First-principles data

compound; space group; system; method; remark; result; experiment
ordered CuI0.25Cl0.75; #215; -2% biaxial strain in the (111) plane; MACE-MPA-0 (machine-learned potential); without LO-TO splitting; highest phonon wavenumber at q = 0 (without LO–TO splitting) 204 cm⁻¹; -
C14 ZrMn2; P63/mmc; -; WC; -; "density of states within about 0.4 eV of the Fermi energy 1.286 states/eV per atom; spin polarization around the Fermi energy 12.29 %"; -
intermetallic Sr3Zr3Co2Ni2; #8; -0.5% biaxial strain in the (100) plane; PET-OMat-S (machine-learned potential); -; "strain energy per atom 0.237 meV per atom; ⟨σ∥⟩ (tension positive) -0.339 GPa"; -
lead tin zirconium oxide (PbSnZr2O6); #123; -; SevenNet-0 (machine-learned potential); without LO-TO splitting; highest phonon wavenumber at q = 0 (without LO–TO splitting) 738 cm⁻¹; -
In; I-43d; -2% biaxial strain in the (001) plane; r2SCAN meta-GGA; -; ⟨σ∥⟩ (tension positive) -0.787 GPa; -
GaSbSe3; -; two-dimensional crystal; DFT (PBEsol); without LO-TO splitting; highest phonon wavenumber at q = 0 (without LO–TO splitting) 233 cm⁻¹; -
intermetallic CeLaRu4; #216; at 12 GPa; DFT (PBEsol); -; atomic volume 16.7 A^3/atom; -
ordered Sn0.125Si0.875; #215; -; r2SCAN meta-GGA; doubtful: it includes the strain energy of another functional's geometry; E_f 0.09 eV per atom; -
γ-TaNO; -; -1% uniaxial strain along [010]; SevenNet-0 (machine-learned potential); -; atomic volume 13.7 A^3/atom; unstrained TaNO (C2/m): volume 13.51 Å³/atom (diffraction)
intermetallic AgZn; #166; -; DFT-LDA; -; "mass density 9.695 g/cm³; average nearest-neighbour interatomic distance 2.711 angstrom; a 2.808 angstrom; lattice parameter c 13.04 angstrom; average distance from the Ag site to its 12 nearest neighbors 2.759 angstrom"; -
ScLuSi2O7; #5; -; DFT (PBE); -; "mass density 4.739 g/cm³; average nearest-neighbour interatomic distance 1.744 angstrom; a 6.697 angstrom; lattice parameter b 8.743 angstrom; lattice parameter c 4.753 angstrom; conventional unit-cell parameter β 102.2 °"; -
strontium vanadium manganese oxide (Sr3VMnO8); #160; +2% biaxial strain in the (0001) plane; PET-OMat-S (machine-learned potential); -; atomic volume 14.9 A^3/atom; -